Simulation summary

* marcasite FeS₂: DFT (r2SCAN) volume 13.5 Å³ per atom [measured: volume 13.61 Å³/atom (diffraction)]
* LaPdZnGe₂ [I4̄m2, #119], +2% (110) biaxial strain: DFT (PBEsol) volume 19.2 Å³ per atom
* SnSi₂ [Imm2, #44]: DFT (LDA) volume 23.6 Å³ per atom
* ordered Cd₀.₇₅Zn₀.₂₅Te₀.₇₅S₀.₂₅ [Pmm2, #25], uniaxial [001] strain of +2%: DFT (r2SCAN) volume 30.8 Å³ per atom
* Li3SbSe4 [I-42m]: DFT (r2SCAN) volume 25.3 Å³ per atom
* Nb4Au [Fmmm]: DFT (PBEsol) volume 17.3 Å³ per atom
* LuCuAl [P6₃/mmc, #194]: r2SCAN+SOC volume 18.3 Å³ per atom
* TaNb₂Mo₂Rh [I4mm, #107], under 12 GPa: PET-OMAD-S (machine-learned potential) volume 15.3 Å³ per atom